Simulation summary

Task: estimate the OFR2 result for tetragonal Pd-Ni compound Pd2Ni [I4/mmm].
Answer: net moment 0.51 μB per atom

Task: estimate the HISS result for D019 Fe3Sn [P6_3/mmc] (shear strain of +5.4% between the [11-20] and [0001] directions).
Answer: net moment 2.23 μB per atom
In experiments on Fe3Sn (P63/mmc), the net moment is 1.7 μB/atom (at 2 K, by SQUID magnetometry, on a single crystal).